* rubidium iron tetrafluoride (RbFeF4) in P4/mmm, +3% (001) biaxial strain: PBEsol (remark: doubtful: the result may have an error that comes from the set-up or the analysis) maximum spin magnetic moment on a single atom 3.733 μB
* SrCdNi4O8 in Imm2: r2SCAN maximum spin magnetic moment on a single atom 1.730 μB
* tetragonal strontium nickel tungstate: r2SCAN maximum spin magnetic moment on a single atom 1.687 μB [experiment: ordered moment = 1.9 μB (tetragonal B-site ordered double perovskite, for Ni, 1.5 K, neutron powder diffraction)]
* barium manganese trioxide (BaMnO3) in R3m: HSE06 maximum spin magnetic moment on a single atom 2.912 μB [experiment: BaMnO3 (hexagonal, P63/mmc): ordered moment = 3 μB (for Mn, 1.8 K)]
* Y4MnCuTi2O12 in P-1: PBE maximum spin magnetic moment on a single atom 3.650 μB
* YCuCr3O8 in P3m1: PBE+U maximum spin magnetic moment on a single atom 2.660 μB
* LaFe9Si4 in I4/mcm: PBE maximum spin magnetic moment on a single atom 1.710 μB
* LiMoP2O8 in P21/c, -4.5% uniaxial strain along [100]: LDA maximum spin magnetic moment on a single atom 0.769 μB
* Na3AgCr2O6 in P6322: PBE+U maximum spin magnetic moment on a single atom 2.950 μB
* VTiNbO6 in Cm, -3% (001) biaxial strain: r2SCAN maximum spin magnetic moment on a single atom 1.685 μB
* KInCr2F10 in Pmma: PBE+U maximum spin magnetic moment on a single atom 2.880 μB
* LaSc2FeO6 in R3: r2SCAN maximum spin magnetic moment on a single atom 4.096 μB
* Sr3BiNiO6 in C2/c: PBE+U maximum spin magnetic moment on a single atom 1.030 μB
* LiCdFeF6 in P-31c: r2SCAN maximum spin magnetic moment on a single atom 4.290 μB
* CoNi3O4 in P2/m, +1.5% uniaxial strain along [100], other dimensions held: PBEsol maximum spin magnetic moment on a single atom 2.301 μB, E(ε) − E(0) 1.758 meV per atom, longitudinal stress in uniaxial tension (+) or compression (−) 4.453 GPa
* Mg2Ni8P in P4/mmm: PBE maximum spin magnetic moment on a single atom 0.410 μB
* RuCu3 in Fm-3m: HSE06 maximum spin magnetic moment on a single atom 1.785 μB
* Rb3CrO3 in P213: PBE+U maximum spin magnetic moment on a single atom 2.840 μB
* CrGaBr6, two-dimensional crystal: LDA maximum spin magnetic moment on a single atom 3.138 μB
* Rb2Mn2O3F2 in C2/m: PBE+U maximum spin magnetic moment on a single atom 3.980 μB
* GdRh2Pt2 in Fddd: PBE+U maximum spin magnetic moment on a single atom 6.890 μB
* Gd11Pd4Zn9 in Cmmm: PBE+U maximum spin magnetic moment on a single atom 7.070 μB
* VNbO4 in I-4m2, AFM stacking of FM (001) layers: PBEsol maximum spin magnetic moment on a single atom 1.636 μB, total energy referenced to the ferromagnetically initialised calculation 11.01 meV per V atom
* sodium ferrite (NaFeO2) in C2/m: LDA+U maximum spin magnetic moment on a single atom 4.190 μB [experiment: NaFeO2 (β, Pna21): ordered moment = 4.2 μB (for Fe, 290 K)]